Computed values

We ran WC on the scandium indium aluminum nitride Sc$_2$InAlN$_4$ [P3m1] and found that its average volume per atom is 14 A^3/atom.
When the rubidium oxide RbO [Immm] is calculated with GGA-PBEsol, the average volume per atom is 22 A^3/atom.
We ran GGA-PBEsol on Al4AsS3 [I4/mmm] and found that its average volume per atom is 17 A^3/atom.
When RbNbO3 [R3m] is calculated with vdW-DF2, the average volume per atom is 15 A^3/atom. Experiment gives RbNbO3 (P-1) a volume of 17.24 Å³/atom (diffraction).
We ran PET-OMAD-S (machine-learned potential) on RhSn [P213] and found that its average volume per atom is 17 A^3/atom. Measurements on it find a volume of 16.90 Å³/atom (diffraction).
When Zr$_2$Cu$_2$GeSiSb$_2$ [P$\bar{4}$m2] is calculated with PET-MAD-S 1.6 (machine-learned potential), the average volume per atom is 18 A^3/atom.
When anti-CdI2-type Ti$_2$O is calculated with SevenNet-l3i5 (machine-learned potential), the average volume per atom is 12 A^3/atom.
When Cu2S [Pn-3m] is calculated with optB88-vdW, the average volume per atom is 20 A^3/atom. When Cu2S (P43212) is measured, the volume is 15.02 Å³/atom (diffraction).
We ran GGA-PBEsol on intermetallic Mg$_6$NiPtPd$_4$ [I4/mmm] and found that its average volume per atom is 15 A^3/atom.
When LuMoO$_4$Br [P$\bar{1}$] (+1.6% uniaxial strain along [001]) is calculated with r²SCAN, the average volume per atom is 17 A^3/atom.
When TaW2Ru [F-43m] is calculated with r2SCAN+rVV10, the average volume per atom is 16 A^3/atom.
We ran GGA-PBEsol on the magnesium mercury sulfide MgHg$_2$S$_3$ [Cmc2$_1$] and found that its average volume per atom is 24 A^3/atom.
When intermetallic Sc$_3$CoNiZn [I4/mmm] is calculated with PET-OMat-S (machine-learned potential), the average volume per atom is 17 A^3/atom.
We ran GGA-PBEsol on Sr$_2$Mg$_2$Pd$_2$Sn$_3$Ge [C2] and found that its average volume per atom is 23 A^3/atom.
When HfZrIn [P4/nmm] (-3.6% biaxial strain in the (110) plane) is calculated with BEEF-vdW, the average volume per atom is 22 A^3/atom.
When HRhSe2 [Pmn21, #31] is calculated with HSE06+D3(BJ), the average volume per atom is 17 A^3/atom.
When intermetallic Ta$_5$Pb [Cmmm] is calculated with r2SCAN+SOC, the average volume per atom is 19 A^3/atom.
When zinc-blende HgTe (+1.5% biaxial strain in the (110) plane) is calculated with PET-OMat-S (machine-learned potential), the average volume per atom is 38 A^3/atom. In the lab, unstrained HgTe (F-43m) shows a volume of 33.85 Å³/atom (diffraction).
We ran LDA on Zn4S2SeTe [P-4m2] and found that its average volume per atom is 22 A^3/atom.
We ran PET-MAD-S 1.6 (machine-learned potential) on ZnHg$_4$SSe$_4$ [Imm2] and found that its average volume per atom is 27 A^3/atom.
We ran PET-OMAD-S (machine-learned potential) on Li3NbO4 [I4/mmm] (at 1.5 GPa) and found that its average volume per atom is 9 A^3/atom. When Li3NbO4 (C2/m) at ambient pressure is measured, the volume is 9.48 Å³/atom (300 K, diffraction).
When LaInSe2 [Amm2] is calculated with PET-OMAD-S (machine-learned potential), the average volume per atom is 26 A^3/atom.
When RbTlPdF3Br [Pm] is calculated with r2SCAN0, the average volume per atom is 22 A^3/atom.
When intermetallic Mn$_4$FeGa [C2/m] is calculated with HSE (remark: doubtful), the average volume per atom is 16 A^3/atom.